With MACE-MPA-0 (machine-learned potential), we obtain for Ge₂IrPtSi₂ (R3̄m, rhombohedral) ((0001)-plane biaxial strain: -1.2%) a V/N of 16.8 Å³ per atom.
With GGA-PBEsol, we obtain for AgAl₃Cu₂Pt₃ (Pmm2, orthorhombic) a V/N of 16.4 Å³ per atom.
With r2SCAN+D3(BJ)+SOC, we obtain for AlLu₄Mg₃ (P4/mmm, tetragonal) ((001)-plane biaxial strain: +2.4%) a V/N of 24.4 Å³ per atom.
Calculations on BiP₂Y₃ (P3̄m1, trigonal) (at 2 GPa) with GGA-PBEsol yield a V/N of 23.8 Å³ per atom.
With GGA-PBEsol, we obtain for CaPd₂Sn₂Y (P3̄m1, trigonal) a V/N of 21.9 Å³ per atom.
Calculations on AlGe₄In₃O₁₄ (R3̄m, rhombohedral) with HSE06 hybrid DFT yield a V/N of 10.1 Å³ per atom.
Experiment gives B4CCl6O (R3m) at ambient pressure a volume of 22.69 Å³/atom (292 K, diffraction). Calculations on B₄CCl₆O (R3m, rhombohedral) (at 0.5 GPa) with rVV10 yield a V/N of 20.0 Å³ per atom.
Calculations on CCo₂Pb₂Y₂ (C2/m, monoclinic) with r2SCAN meta-GGA yield a V/N of 19.4 Å³ per atom.